PET-MAD-S 1.6+D3(BJ) (machine-learned potential) predicts that Ag4HF3 [Pm-3m] has a wavenumber of the lowest-lying optical phonon at the Brillouin zone centre (negative if imaginary) of -209.4 cm^-1.

hybrid DFT (HSE06) predicts that Ti2CuAl [Amm2] has a computed bandgap of 0.0 eV.

DFT-PBEsol predicts that PtAu3 [P4/mmm] has an elastic stiffness coefficient c13 of 188.8 GPa, an elastic stiffness coefficient c33 of 218.5 GPa, an elastic stiffness coefficient c44 of 49.41 GPa, a Poisson's ratio (Voigt–Reuss–Hill average) of 0.425, a polycrystalline longitudinal sound velocity of 3.485 km/s and a transverse sound velocity v_t of the polycrystalline aggregate of 1.260 km/s.

DFT (LDA) predicts that CaReF6 [R-3] ((11-20) biaxial strain, ε_∥ = +2%, ε_⊥ = 0) has a computed bandgap of 1.1 eV.

DFT (r2SCAN) gives ordered Sn0.375Ge0.625 [P-4m2] (biaxial ε_∥ = +0.75%, (110) plane) a lattice parameter a of 4.256 Å, a unit-cell edge length c of 12.15 Å, a calculated density of 5.425 g/cm3, a mean nearest-neighbour distance of 2.601 Å, a d_min(Ge–first shell) of 2.531 Å and a distance from Ge to its farthest first-shell neighbor of 2.646 Å.

DFT (r2SCAN) gives MgCd3B8 [P6/mmm] a computed bandgap of 0.0 eV.

DFT (r2SCAN) gives ordered Sn0.5Si0.5O2 [I-4] (biaxial ε_∥ = +3%, (001) plane) a wavenumber of the lowest-lying optical phonon at the Brillouin zone centre (negative if imaginary) of 119.4 cm^-1.

MACE-MPA-0 (machine-learned potential) predicts that NaAg3TiS4 [P-43m] has a ΔE_f of -0.7 eV per atom.

hybrid DFT (HSE06) predicts that CsRb3Tl2In2Te4 [Pm] has a computed bandgap of 1.5 eV.

WC gives TaW4N5 [Amm2] a computed bandgap of 0.0 eV.

PET-OMat-S (machine-learned potential) gives MgCu4Al [F-43m] (on the lattice of MgCu4In) (remark: without LO-TO splitting) an ω_max(Γ) of 299 cm^-1.

DFT-PBEsol gives ZrPtSi2 [R-3m] a wavenumber of the lowest-lying optical phonon at the Brillouin zone centre (negative if imaginary) of 128.1 cm^-1, a ρ_ph(300 K) in the ab plane of 22.51 micro-ohm cm, a phonon-limited electrical resistivity ρ_c at room temperature of 17.71 micro-ohm cm, a total EPC strength λ of 0.286 and a mean free path of electrons at room temperature of 11.66 nm.

DFT-PBEsol predicts that La2SrIn [P4/mmm] has a wavenumber of the lowest-lying optical phonon at the Brillouin zone centre (negative if imaginary) of 66.50 cm^-1.

hybrid DFT (HSE06) gives Sn2ZnO2Cl2 [C2/m] a computed bandgap of 3.0 eV.

DFT (r2SCAN) gives TaCr2 [Fd-3m] (+2% strain applied along the [111] axis) a near-Fermi-level density of states (DOS, window half-width ≈ 0.2 eV) of 0.856 states/eV per atom, an elastic strain energy of 4.302 meV atom⁻¹ and a uniaxial stress σ (positive in tension) of 5.094 GPa.

DFT-PBEsol predicts that RbInBr6 [P1] has a wavenumber of the lowest-lying optical phonon at the Brillouin zone centre (negative if imaginary) of 19.65 cm^-1, an average electronic part of the relative permittivity of 3.290 and a long-wavelength refractive index n_∞ averaged over polarisation directions of 1.814.

DFT (r2SCAN) gives Zn4GaGe [Pmmm] a V/N of 16 A^3/atom.

DFT-PBEsol predicts that K4Cu3Ag [Pmm2] has a near-Fermi-level density of states (DOS, window half-width ≈ 0.4 eV) of 0.373 states/eV per atom and a frequency of the highest optical mode at Γ in the computed cell of 247.7 cm^-1.

DFT-PBEsol predicts that Nb4Mn [I4/m] (biaxial ε_∥ = +3%, (001) plane) has a wavenumber of the lowest-lying optical phonon at the Brillouin zone centre (negative if imaginary) of 149.5 cm^-1.

Measurements on unstrained SiO2 (rutile (stishovite), P42/mnm) find a highest zone-centre phonon of 967 cm⁻¹ (Raman scattering). DFT (r2SCAN) gives coesite (SiO2) [C2/c] (+1% biaxial strain in the (010) plane) (remark: without LO-TO splitting) an ω_max(Γ) of 1217 cm^-1.

DFT-PBEsol predicts that Sr2AgCu [R3m] has a Poisson's ratio (Voigt–Reuss–Hill average) of 0.309, a polycrystalline longitudinal sound velocity of 2.905 km/s, a transverse sound velocity v_t of the polycrystalline aggregate of 1.526 km/s and a Θ_D (elastic) of 159.1 K.

r2SCAN+rVV10 predicts that Nb4Au3 [P6/mmm] has a computed bandgap of 0.0 eV.

DFT (r2SCAN) predicts that Na2SeI4 [I4/mmm] has a V/N of 38 A^3/atom.

TPSSh gives ordered In0.5Al0.5Sb [P-4m2] (biaxial ε_∥ = -1%, (001) plane) a computed lowest direct bandgap of 1.196 eV.

DFT-PBEsol predicts that Li2TlGaSe4 [I-4] has a wavenumber of the lowest-lying optical phonon at the Brillouin zone centre (negative if imaginary) of 51.68 cm^-1, an average electronic part of the relative permittivity of 7.094 and a long-wavelength refractive index n_∞ averaged over polarisation directions of 2.663.

DFT (r2SCAN) gives BaInGaTe4 [P-42m] an average electron effective mass of 0.25 m_0.

r2SCANh gives delafossite AgAlO2 [R-3m] ([0001], [11-20] shear strain component = +1.5%) a computed lowest direct bandgap of 4.096 eV.

hybrid DFT (HSE06) predicts that MoCuZn [P4mm] has a computed bandgap of 0.0 eV.

SevenNet-l3i5 (machine-learned potential) gives TaMoRu4Pt2 [I4/mmm] (remark: without LO-TO splitting) an ω_max(Γ) of 207 cm^-1.

SG4 gives CuPbBi [F-43m] (at 3 GPa) a near-Fermi-level density of states (DOS, window half-width ≈ 0.2 eV) of 0.320 states/eV per atom and a ⟨v_F⟩ of 6.204 10⁵ m/s.

DFT-PBEsol predicts that RbIF6 [R-3] has a V/N of 18 A^3/atom.

DFT-PBEsol gives CsLaIn2I6 [R3] a V/N of 48 A^3/atom.